Crystal & Symmetry & Case & expt. & Functional & Volume [Å³/atom] \\
\hline
calcium ruthenium oxide Ca2RuO4 & #64 & +1% biaxial strain in the (001) plane & unstrained Ca2RuO4 (Pbca): volume = 12.69 Å³/atom (diffraction) & r²SCAN & 13 \\
ZrGeSi2O8 & C2 & - & - & MACE-MPA-0+D3(BJ) (machine-learned potential) & 15 \\